Within G0W0 with spin-orbit coupling, AgTeO₅N (Pbcn, No. 60) is found to have a computed band gap of 3.88 eV.
BiRbS₂ (R-3m, No. 166) was studied in full matrix elements in PBEsol, on HSE06's bands, where its μh from full matrix elements equals 5 cm² V⁻¹ s⁻¹.
SnAuSrLiP (P4/nmm, No. 129) was studied in r2SCAN, where its theoretical density equals 6.58 g/cm3, its signed distance to the hull of all other phases (positive above) equals 53 meV/atom, its cohesive energy of the solid equals 3.45 eV per atom and its D(EF) equals 0.16 per eV per atom.
Within r2SCAN, InCdSr (Pnma, No. 62) is found to have a net spin moment of 0.00 μB/atom.
Within r2SCAN+rVV10, from the optical spectrum, ThLuSb₂Te₂ (P4mm, No. 99) is found to have a plasma frequency of the Drude term of 4.47 eV.
Within HSE06, CuNaO₂ (C2/m, No. 12) is found to have a computed Eg (direct) of 2.98 eV, a theoretical density of 4.26 g/cm3 and a signed distance to the hull of all other phases (positive above) of 5 meV/atom.
Experimentally, TiO2 (P42/mnm) has a volume of 10.41 Å³/atom (diffraction). rutile TiO₂ was studied in HSE06, where its cell volume per atom equals 10.3 A^3/atom.
Within r2SCAN+rVV10, K2SnBi2 (Ibam) is found to have a formation energy from the elements of -0.36 eV per atom.
Within r2SCAN+rVV10, Ba2N3 (P-1) is found to have a net spin moment of 0.03 μB/atom.
Pd₃Rb₂S₄ (Fmmm, No. 69) was studied in r2SCAN+rVV10 with independent particles and HSE06's gap, where its IPA optical dielectric constant equals 6.44, its difference in optical absorption threshold between polarizations equals 0.47 eV, its photovoltaic efficiency limit for an absorber thickness of 500 nm equals 15.1 % and its optical absorption coefficient α at 589 nm equals 0.00 per μm.
Within r2SCAN, Sc2OsPt (Fm-3m) is found to have a net spin moment of 0.00 μB/atom.
La2Ni2Br (Ama2) was studied in PBEsol, where its formation energy from the elements equals -0.82 eV per atom.
Ra₃B₂Se₆ (R-3c, No. 167) was studied in r2SCAN+rVV10, where its theoretical density equals 5.62 g/cm3, its signed distance to the hull of all other phases (positive above) equals 42 meV/atom and its cohesive energy of the solid equals 4.43 eV per atom.
Experiment gives GaNi (Pm-3m) a volume of 12.02 Å³/atom (diffraction). GaNi (P6/mmm, No. 191) was studied in r2SCAN, where its cell volume per atom equals 13.9 A^3/atom.
Within r2SCAN, of the electrons alone, at long wavelengths, Cd₃I₅Br (Pmmn, No. 59) is found to have a birefringence magnitude of 0.151 and a n of 2.208.
Within an optimally tuned hybrid (PBE-based, with a spin-orbit correction), InS (Pnma) is found to have a computed optimally tuned hybrid-functional separation between the lowest direct gap and the fundamental gap of 0.05 eV.
Within r2SCAN, Ag₅Te₂Br (P4/ncc, No. 130) is found to have a formation energy from the elements of -0.16 eV per atom.
Within r2SCAN, YMgAu2 (Fm-3m) is found to have a theoretical density of 10.27 g/cm3, a signed distance to the hull of all other phases (positive above) of 9 meV/atom, a cohesive energy of the solid of 3.98 eV per atom and a D(EF) of 0.47 per eV per atom.
Within r2SCAN, PbNi₃KS₂ (R-3m, No. 166) is found to have a cell volume per atom of 21.5 A^3/atom.
Ca₂N (R-3m, No. 166) was studied in r2SCAN, where its smallest eigenvalue of the plasma frequency tensor equals 0.88 eV, its flat-surface solar absorptance equals 67 % and its visible light transmission (VLT) at 200 nm film thickness equals 5 %.
Within r2SCAN, Rh₂Ni₃La (Cmmm, No. 65) (remark: the magnetic order is undecided) is found to have a net spin moment of 0.00 μB/atom.
Within r2SCAN, LiPtBi (F-43m) (wavelength: 633, thickness: 10) is found to have a smallest eigenvalue of the plasma frequency tensor of 6.49 eV, a ratio of the two largest principal plasma energies (smaller/larger) of 1, a R(633 nm) of 77 %, a localized surface plasmon resonance quality factor −ε1/ε2 at 633 nm of 1.84, a L* of 84 and a CIELAB red–green component of 2.
Within r2SCAN, DyWN2 (C2/m) is found to have a signed distance to the hull of all other phases (positive above) of -19 meV/atom and a D(EF) of 0.05 per eV per atom.
Within r2SCAN, CaMgZn4As4 (P-3m1) is found to have a mh* along the heaviest direction of 0.84 m_e, a splitting between the top two valence bands at the VBM of 0.00 eV, a minimum energy separation to the next conduction band for states near the CBM of 0.55 eV, a minimum VB1–VB2 splitting over states near the VBM of 0.00 eV and a larger of the average electron and hole effective masses of 0.58 m_e.
Within r2SCAN, ZrScN (I4₁md, No. 109) is found to have a net spin moment of 0.00 μB/atom.
Ca₂H₂Br (P-3m1, No. 164) was studied in anisotropic Eliashberg theory in r2SCAN, where its superconducting transition temperature from anisotropic Eliashberg theory with the r2SCAN functional equals 0.5 K.
Within r2SCAN+U, La2CoMnO6 (R-3) is found to have a cell volume per atom of 11.8 A^3/atom.
AgLaSi (P-6m2, No. 187) was studied in r2SCAN, where its formation energy from the elements equals -0.58 eV per atom.
Within r2SCAN, GaLi₄Ge₃ (P4/mmm, No. 123) is found to have a formation energy from the elements of -0.27 eV per atom.
Within r2SCAN, LiCu3Sn3O8 (R-3m) is found to have a formation energy from the elements of -1.42 eV per atom.
Within r2SCAN+rVV10, averaged at 300 K, CuSi₂P₃ (Cmc2₁, No. 36) is found to have a mean hole effective mass mh* of 0.68 m_e.
Within r2SCAN, of the electrons alone, at long wavelengths, CsCaCoH6 (F-43m) is found to have a n of 1.894 and a birefringence magnitude of 0.000.